PET-OMAD-S (machine-learned potential) run on epsilon-Fe, -1.5% uniaxial strain along [11-20] (remark: without LO-TO splitting) finished: highest-frequency Γ mode without LO–TO splitting = 293 cm^-1
revPBE run on CaF2 [Fm-3m], +6.75% shear strain between [001] and [110] (remark: without LO-TO splitting) finished: highest-frequency Γ mode without LO–TO splitting = 299 cm^-1 [measured: unstrained CaF2 (fluorite, Fm-3m): highest zone-centre phonon = 320 cm⁻¹ (Raman spectroscopy)]
DFT-LDA run on B1 InN (remark: without LO-TO splitting) finished: highest-frequency Γ mode without LO–TO splitting = 286 cm^-1 [measured: InN (F-43m): highest zone-centre phonon = 457 cm⁻¹ (film, Raman scattering)]
DFT (PBEsol) run on Ti [P6/mmm], at 4 GPa (remark: without LO-TO splitting) finished: highest-frequency Γ mode without LO–TO splitting = 231 cm^-1
DFT (PBEsol) run on ordered AlP0.25As0.75 [R3m], -3% biaxial strain in the (0001) plane (remark: without LO-TO splitting) finished: highest-frequency Γ mode without LO–TO splitting = 446 cm^-1
SevenNet-l3i5 (machine-learned potential) run on Ni4ZrSrSi4 [P4mm] (remark: without LO-TO splitting) finished: highest-frequency Γ mode without LO–TO splitting = 405 cm^-1
DFT (PBE) run on AlIn2AsSb2 [Imm2], -1.5% biaxial strain in the (001) plane (remark: without LO-TO splitting) finished: highest-frequency Γ mode without LO–TO splitting = 312 cm^-1
DFT (PBEsol) run on chalcopyrite CuGaSe2 [I-42d], +1% uniaxial strain along [001] (remark: without LO-TO splitting) finished: highest-frequency Γ mode without LO–TO splitting = 244 cm^-1 [measured: unstrained CuGaSe2 (I-42d): highest zone-centre phonon = 257 cm⁻¹ (polarised infrared reflectivity)]